Simulation summary

PBE+D3(BJ) run on AuBiH4 (#65), external pressure of 1.5 GPa finished: average DOS within approximately ±0.2 eV of the Fermi level = 0.254 states/eV per atom
PBE run on ordered Sc0.5Al0.5N (#59) finished: ρ = 4.123 g/cm3, avg. NN distance rNN = 2.088 Å, unit-cell parameter a = 3.025 Å, b-axis lattice constant = 4.406 Å, unit-cell edge length c = 6.042 Å, ⟨dNN⟩ (Al site, 6-fold coordination) = 2.111 Å
PBE run on ordered In0.25Ga0.75N (#156), +1% (0001) biaxial strain, out-of-plane dimension fixed finished: avg. NN distance rNN = 1.995 Å, shortest bond length from N to its first coordination sphere = 1.954 Å, longest N–neighbour distance in the first coordination sphere = 2.209 Å
PBE run on Ga2AsSb (Pmm2), +1.2% biaxial strain in the (100) plane finished: longest As–neighbour distance in the first coordination sphere = 2.562 Å, strain perpendicular to the (100) plane = -0.588 %
PBEsol run on SrCaHf2O6 (P4/mmm) finished: lowest ω_opt(Γ) (< 0 if imaginary) = -146.3 cm-1
PBEsol run on Al3AgSn (Cm) finished: unit-cell parameter a = 5.244 Å, b-axis lattice constant = 3.046 Å, unit-cell edge length c = 11.68 Å, ρ = 5.499 g/cm3, avg. NN distance rNN = 2.807 Å, conventional unit-cell parameter β = 95.37 degrees
vdW-DF-C09 run on AlB7N8 (#8) finished: calculated band gap = 1.70 eV
PET-OMat-S (machine-learned potential) run on FePt4Ni3 (#99) finished: GH = 83.72 GPa, Young's modulus (Voigt–Reuss–Hill average) = 213.6 GPa, elastic constant C11 = 234.6 GPa, elastic constant C12 = 126.9 GPa, elastic constant C13 = 118.3 GPa, elastic constant C33 = 230.6 GPa
PET-MAD-S 1.6 (machine-learned potential) run on NbMoCu6 (#187) finished: mean atomic volume = 12.9 A^3/atom
PBEsol run on BaSrHfTiO6 (#216), external pressure of 20 GPa finished: calculated band gap = 2.69 eV
PET-OMat-S (machine-learned potential) run on GaBNP (P3m1) finished: GH = 113.2 GPa, Young's modulus (Voigt–Reuss–Hill average) = 270.9 GPa, elastic constant C11 = 314.2 GPa, elastic constant C12 = 72.61 GPa, elastic constant C13 = 35.33 GPa, elastic constant C33 = 426.1 GPa
PBE run on Te (#51) (remark: doubtful) finished: average electron speed at the Fermi level = 11.39 10⁵ m/s
HSE06 run on SiO2 (P6222), +4.5% uniaxial strain along [1-100] finished: calculated band gap = 7.20 eV [lab value: unstrained SiO2 (phase not stated): band gap = 9.0 eV (300 K)]
PBEsol run on MoSi2-type Au2Al (I4/mmm), -3% uniaxial strain along [001] finished: lowest ω_opt(Γ) (< 0 if imaginary) = 99.81 cm-1
r2SCAN+rVV10 run on HfTiSi2 (Cmmm) finished: average DOS within approximately ±0.2 eV of the Fermi level = 0.497 states/eV per atom
PBE run on MnCu2 (#62) finished: longest Mn–neighbour distance in the first coordination sphere = 2.658 Å
PBEsol run on AgBiOTe (#129), [100], [001] shear strain component = +2.25% finished: avg. NN distance rNN = 2.599 Å, shortest bond length from O to its first coordination sphere = 2.355 Å, longest O–neighbour distance in the first coordination sphere = 2.372 Å
PBEsol run on MoIr (#164) finished: average DOS within approximately ±0.2 eV of the Fermi level = 0.796 states/eV per atom, average electron speed at the Fermi level = 4.826 10⁵ m/s, ħω_p (directional average) = 6.467 eV, ab-plane unscreened plasma frequency = 7.123 eV, c-axis unscreened plasma energy = 4.897 eV, direction-averaged resistivity scaling figure of merit (ρ0λ) = 7.027 10⁻¹⁶ Ω m²
MS2 run on Cs2AlGaS4 (#5) finished: electron effective mass m* = 0.43 m0
PET-OMat-S (machine-learned potential) run on Mn2Co4GeSb (#166) finished: formation enthalpy = -0.17 eV atom⁻¹
PBE run on hcp Cu, P-3m1 starting geometry finished: average DOS within approximately ±0.2 eV of the Fermi level = 0.334 states/eV per atom, average electron speed at the Fermi level = 9.582 10⁵ m/s, energy with respect to the hexagonal close-packed structure = 0.00 meV per atom
GW (G₀W₀@PBE) run on cubic BP, -1.5% [111] uniaxial strain, lateral dimensions fixed finished: calculated smallest direct gap = 4.168 eV [lab value: BP (F-43m): smallest direct gap = 4.25 eV (film, photo- and electroreflectance)]
GW (G₀W₀@PBEsol) run on BeCdNCl (#156), external pressure of 5 GPa finished: calculated band gap = 1.28 eV
PBEsol run on VSiC2 (#156), using the NbSiC2 cell parameters finished: average DOS within approximately ±0.4 eV of the Fermi level = 0.559 states/eV per atom
PET-OMAD-S (machine-learned potential) run on LaPd2As2 (I4/mmm), +2% biaxial strain in the (001) plane finished: lowest ω_opt(Γ) (< 0 if imaginary) = -34.09 cm-1
r2SCAN run on Mg10TlIn (#5) finished: shortest bond length from In to its first coordination sphere = 3.131 Å, longest In–neighbour distance in the first coordination sphere = 3.180 Å
PBEsol run on rutile TiO2 (#136), under biaxial strain of +1.2% in the (110) plane (remark: doubtful) finished: electron effective mass m* = 0.88 m0 [lab value: unstrained TiO2 (anatase, I41/amd): electron mass = 1 m_e (smallest effective mass, slightly oxygen-deficient)]
PBE run on Ag6SnSb (#25), under biaxial strain of +3% in the (001) plane (remark: doubtful) finished: strain energy Es = 9.818 meV per atom
LDA run on rock-salt TiN (Fm-3m) (remark: without LO-TO splitting) finished: maximum zone-center phonon frequency (no LO-TO splitting) = 554 cm-1
PET-OMat-S (machine-learned potential) run on Pd5InP (#123) finished: formation enthalpy = -0.56 eV atom⁻¹
r2SCAN+rVV10 run on BaSrZr2O6 (#123), [100], [001] shear strain component = +5.4% finished: calculated smallest direct gap = 3.619 eV
rev-vdW-DF2 run on ordered GeS0.25Se0.75 (#6), +1% [010] uniaxial strain, lateral dimensions fixed finished: calculated smallest direct gap = 0.986 eV